First-principles data

| formula | space group | system | expt. | functional | remark | result |
|---|---|---|---|---|---|---|
| LiV2O4 | Imma, orthorhombic | - | - | PBE+U | - | net moment 0.43 μB/atom |
| Pb3ZrHf2O9 | P4/mmm, tetragonal | - | - | HSE06 | - | calculated band gap 3.52 eV |
| As2Te | P4/nmm, tetragonal | - | - | r2SCAN+D3(BJ) | - | calculated band gap 0.00 eV |
| titanium orthosilicate | I4_1md, tetragonal | using the GeSiO4 cell parameters | - | PBE | - | lowest optical phonon at the zone centre (negative if imaginary) 26.14 cm⁻¹; mean electronic relative permittivity 5.739; long-wavelength refractive index (mean over directions) 2.396 |
| face-centered cubic gold | - | - | shear modulus = 28 GPa (hard), Young's modulus = 78 GPa (293 K), C11 = 186 GPa (single crystal, 298 K, adiabatic), C12 = 163.1 GPa (fcc, 298 K) | revTPSS | - | density of states within about 0.2 eV of the Fermi level 0.279 states/eV per atom; mean Fermi velocity 13.57 10⁵ m/s; shear modulus (Hill average) 29.86 GPa; Young's modulus (Hill average) 84.82 GPa; elastic constant C11 199.0 GPa; elastic constant C12 167.1 GPa |
| L12 Pt3Ga | - | - | - | PBE+rVV10L | - | density of states within about 0.2 eV of the Fermi level 0.667 states/eV per atom; mean Fermi velocity 3.418 10⁵ m/s |
| CdZnS2 | R3m, rhombohedral | - | - | PBE | - | shear modulus (Hill average) 22.61 GPa; Young's modulus (Hill average) 60.18 GPa; elastic constant C11 92.08 GPa; elastic constant C12 41.91 GPa; elastic constant C13 39.20 GPa |
| Ta | Im-3m | -2% biaxial strain in the (001) plane | unstrained Ta (Im-3m): volume = 18.06 Å³/atom (diffraction) | PBE | - | volume 18.0 Å³/atom |
| BAlP2 | R3m, rhombohedral | - | - | PBEsol | - | lowest optical phonon at the zone centre (negative if imaginary) 127.9 cm⁻¹; mean electronic relative permittivity 9.983; long-wavelength refractive index (mean over directions) 3.160 |
| Mn2S3 | R-3c | - | - | PBEsol | not the ground state | density 4.783 g/cm³; mean distance to the nearest neighbour 2.240 Å; lattice constant a 5.624 Å; lattice constant c 15.67 Å; mean distance from the Mn site to its 6 nearest neighbours 2.276 Å |
| NiAg | R-3m | - | - | LDA | - | bulk modulus 186 GPa |
| Ge3N4 | P31c | -2.4% biaxial strain in the (0001) plane | Ge3N4 (phase not stated): static permittivity = 6.5 (film) | r2SCAN | - | static permittivity 9.3 |